CaZnF4 (I41/a): theory against experiment

### Volume
| source | value | notes |
|---|---|---|
| DFT (r2SCAN) | 12.65 Å³/atom | calculated |
| hybrid DFT (HSE06) | 12.99 Å³/atom | calculated |
| DFT-PBEsol | 12.63 Å³/atom | calculated |
| r2SCAN+rVV10 | 12.45 Å³/atom | calculated |
| PBEsol+D3(BJ) | 12.32 Å³/atom | calculated |
| SevenNet-0 (machine-learned potential) | 13.38 Å³/atom | calculated |
| PET-MAD-S 1.6 (machine-learned potential) | 12.68 Å³/atom | calculated |
| vdW-DF3-opt2 | 12.79 Å³/atom | calculated |
| HSEsol | 12.42 Å³/atom | calculated |
| DFT-PBE | 13.39 Å³/atom | calculated |
| WC | 12.21 Å³/atom | calculated |
| DFT (LDA) | 11.75 Å³/atom | calculated |
| PET-OMat-S (machine-learned potential) | 13.39 Å³/atom | calculated |
| PBE0 | 12.96 Å³/atom | calculated |
| experiment | 13.00 Å³/atom | diffraction |

### Melting point
| source | value | notes |
|---|---|---|
| PET-MAD, by thermodynamic integration, by a universal potential | 997 K | calculated |
| PET-MAD corrected by r2SCAN, by thermodynamic integration | 1015 K | calculated |
| experiment | 796 °C, or 1069 K | - |

### Lattice constant a
| source | value | notes |
|---|---|---|
| DFT (r2SCAN) | 5.257 Å | calculated |
| DFT-PBE | 5.351 Å | calculated |
| experiment | 5.323 Å | scheelite type |
| experiment | 5.279 Å | scheelite |

### Lattice constant c
| source | value | notes |
|---|---|---|
| DFT (r2SCAN) | 10.99 Å | calculated |
| DFT-PBE | 11.22 Å | calculated |
| experiment | 11.012 Å | scheelite type |
| experiment | 11.021 Å | scheelite |

### Highest zone-center phonon (calculated without LO-TO splitting)
| source | value | notes |
|---|---|---|
| DFT (r2SCAN) | 480.9 cm⁻¹ | calculated |
| r2SCAN+rVV10 | 484 cm⁻¹ | calculated |
| DFT-PBEsol | 470.8 cm⁻¹ | calculated |
| experiment | 474 cm⁻¹ | scheelite, single crystal, 300 K, Raman scattering |